{"formula": "Yb2BaF6", "sg": "P-62m, No. 189", "xc": "PBE0", "magnetic moment per atom [μB per atom]": 0.0}
{"formula": "NiTa2B2H", "sg": "P4/mbm, No. 127", "xc": "DFT-r2SCAN", "mass per unit volume [g cm⁻³]": 12.91, "decomposition energy (negative if stable) [meV atom⁻¹]": 62, "energy of cohesion [eV per atom]": 6.43, "Fermi-level density of states [per eV per atom]": 0.28}
{"formula": "Fe2N2H6Se3", "sg": "R32, No. 155", "xc": "DFT-r2SCAN", "mean atomic volume [A^3/atom]": 17}
{"formula": "antarcticite (CaCl2·6H2O)", "xc": "r2SCAN+D3", "mean atomic volume [A^3/atom]": 10, "observed": "volume = 10.11 Å³/atom (diffraction)"}
{"formula": "Mn3Ca4O8", "sg": "F222, No. 22", "xc": "r2SCAN+U", "mean atomic volume [A^3/atom]": 13}
{"formula": "layered perovskite MgK2F4", "xc": "PBEsol, Reuss's bound at 300 K", "bulk modulus in the Reuss approximation at 300 K calculated with the PBEsol functional [GPa]": 42.5}
{"formula": "RbTlHg2Br6", "sg": "P21/m", "xc": "r2SCAN+rVV10", "B0 [GPa]": 18}
{"formula": "MnSrO2", "sg": "Pmmn, No. 59", "xc": "r2SCAN+U", "mean atomic volume [A^3/atom]": 14}